Ba4 Sr5 Zn2 (space group P2/m) by DFT-r2SCAN -> volume 52.1 Å³/atom
Fe5 Mn1 (space group Cmmm) by DFT-r2SCAN -> volume 12.3 Å³/atom
Fe1 In8 Y2 (space group P4/mmm) by DFT-r2SCAN -> volume 23.4 Å³/atom
C4H17N8O4PS2 (space group P-1) by r2SCAN+rVV10 -> volume 9.2 Å³/atom [experiment: volume 9.70 Å³/atom (295 K, diffraction)]
Pd4 Y5 Zn1 (space group P4/mmm) by DFT-r2SCAN -> volume 21.6 Å³/atom
trigonal lanthanum scandium borate by DFT-r2SCAN -> volume 11.1 Å³/atom [experiment: LaSc3(BO3)4 (Cc): volume 11.10 Å³/atom (diffraction)]
Ba4 O12 Sn3 Y1 (space group Im-3m) by DFT-r2SCAN -> volume 14.9 Å³/atom
N3 Pu1 U2 (space group Immm) by DFT-r2SCAN -> volume 14.9 Å³/atom